Crystal, Symmetry, System, Method, Remark, Result, experimental value
Sc4COCl4, P2/m, "sheet, 1 layer", PBE+D3(BJ), -, formation energy per atom -2.08 eV atom⁻¹, -
CdZnAl4O8, C2/m, -, MACE-MPA-0 (machine-learned potential), -, G_H 84.64 GPa; aggregate Young's modulus Y (VRH) 220.5 GPa; ω_max(Γ) of the simulation cell 704.3 1/cm, -
(10-10)-oriented CrMnTe2 surface, P-3m1, 3.5 Å film, PBE, -, magnetic moment per atom 1.97 μ_B/atom, -
(11-20)-oriented 1H-CaAlSi surface, -, 8.4 Å film, PBE, -, γ_surf 0.99 J/m², -
Pt, -, "neutral vacancy, 27-atom cell", PBEsol, -, average DOS within approximately ±0.4 eV of the Fermi level 1.436 states/eV per atom, -
Ga2AlAs2Sb, Imm2, -, PBEsol+D3(BJ), -, effective mass of electrons 0.04 m₀, -
2H-GaS, -, "isolated sheet, 1 layer", PBE+D3(BJ), -, conduction band minimum below the vacuum level 3.69 eV, -
ordered Hf0.25Ti0.75O2, Cm, -, LDA, -, calculated largest spacing between adjacent energy levels near the Fermi level 2.781 eV; calculated energy gap between occupied and unoccupied states 2.781 eV, -
ordered GaTe0.5Se0.5, R3m, "isolated sheet, 1 layer", LDA, -, calculated minimum vertical band gap 1.225 eV, "GaTe0.5Se0.5 (alloy, monoclinic, C2/m): band gap = 1.8 eV (nanostructure, photoluminescence)"
(110)-oriented rocksalt TaC surface, -, 9.4 Å film, LDA, doubtful: it includes the strain energy of another functional's geometry, γ_surf 3.89 J/m², TaC (phase not stated): mean surface energy = 1.29 J/m² (1373 K)
NbW2MoS8, Cm, "P substituting for S (site 6 of 8), 6.25% P", r2SCAN+D3(BJ), -, unit-cell parameter a 24.80 Å; unit-cell edge length b 3.222 Å; cell parameter along the c axis 5.590 Å; average nearest-neighbor distance at the 3-coordinate dopant site 2.410 Å; ΔV/V (per-atom volumes) -0.397 %, -
(100)-oriented AgNiIn surface, I4mm, 4.7 Å film, RPBE, doubtful, average DOS within approximately ±0.2 eV of the Fermi level 0.855 states/eV per atom, -
(11-20)-oriented ordered ZnS0.4Te0.6 surface, R3m, 4.1 Å film, LDA, -, conduction band minimum below the vacuum level 3.06 eV, -
MoO3, P6/mmm, -, r2SCAN, -, atomic volume 14.9 Å³ per atom, MoO3 (Pnma): volume = 12.68 Å³/atom (diffraction)
SbPO4, -, isolated sheet, r2SCAN, -, conduction band minimum below the vacuum level 1.96 eV, -
Ba5CaN2Sb2, I4/mmm, -, MACE-MPA-0+D3(BJ) (machine-learned potential), -, bulk modulus B_0 35 GPa, -
CoCuGa3, P3m1, -, PBE, -, unit-cell parameter a 4.121 Å; cell parameter along the c axis 4.959 Å, -
BaAl2Si2O8, P-3, "Sn-for-Si substitution, 1 in 6", PBE+D3(BJ), doubtful: it includes the strain energy of another functional's geometry, substitution energy E_sub 5.40 eV, -
(110)-oriented NbMo surface, I4_1/amd, 6.7 Å film, PBE, -, calculated E_gap 0.00 eV, -
InGa2P2As, Imm2, "(100) surface, 8.1 Å film", PBEsol, -, calculated E_gap 1.19 eV, -
(110)-oriented α-CsCl surface, -, 8.4 Å film, PBE+D4, doubtful: it includes the strain energy of another functional's geometry, γ_surf 0.21 J/m², -
SbIn2Bi3, P-6m2, -, PBE, -, average DOS within approximately ±0.4 eV of the Fermi level 0.570 states/eV per atom, -
CoCu2Au3In6, P2/m, -, SevenNet-0 (machine-learned potential), -, bulk modulus B_0 79 GPa, -
rhombohedral Sb2Se3, -, "isolated sheet, 2 layers", LDA, -, conduction band minimum below the vacuum level 5.29 eV, Sb2Se3 (Pnma): electron affinity = 4.15 eV
(001)-oriented c-Na3SbS4 surface, -, 14.2 Å film, PBEsol, -, conduction band minimum below the vacuum level 4.15 eV, -
Ga3AlPSb3, Cm, "Ge-for-Ga substitution (next to 2 P and 2 Sb), 16.7% Ge", PBE, -, unit-cell parameter a 14.05 Å; unit-cell edge length b 4.361 Å; cell parameter along the c axis 7.379 Å; average nearest-neighbor distance at the 4-coordinate dopant site 2.662 Å; ΔV/V (per-atom volumes) 0.991 %, -
WMo2Si6, C222, -, PBEsol, -, unit-cell parameter a 4.579 Å; unit-cell edge length b 7.925 Å; cell parameter along the c axis 6.581 Å, -
hexagonal Pd2Si, -, -, PBEsol, -, unit-cell parameter a 6.480 Å; cell parameter along the c axis 3.432 Å; ρ_calc 9.616 g/cm^3; ⟨d_NN⟩ 2.459 Å; mean bond length at the Si site for 9-fold coordination 2.528 Å, "a = 6.496, c = 3.433 Å (diffraction), density = 9.46 g/cm³ (hexagonal, large cell)"
(010)-oriented SnGeSb2Te5 surface, Cm, 6.2 Å film, vdW-DF-cx, doubtful: it includes the strain energy of another functional's geometry, γ_surf 0.28 J/m², -
ordered Mg0.5Zn0.5O, P3m1, "neutral O monovacancy (site 4 of 6), 36-atom cell", PBEsol, -, mean radial displacement of the defect's first coordination shell (positive outward) 0.017 Å; largest displacement magnitude among host-lattice atoms 0.041 Å, -
(10-11)-oriented NiAl surface, P6/mmm, 7.6 Å film, LDA, -, average DOS within approximately ±0.2 eV of the Fermi level 0.639 states/eV per atom, -
ordered TiSi0.5Ge0.5, P2_1/m, -, PET-MAD-S 1.6 (machine-learned potential), without LO-TO splitting, highest phonon wavenumber at q = 0 (without LO–TO splitting) 439 1/cm, -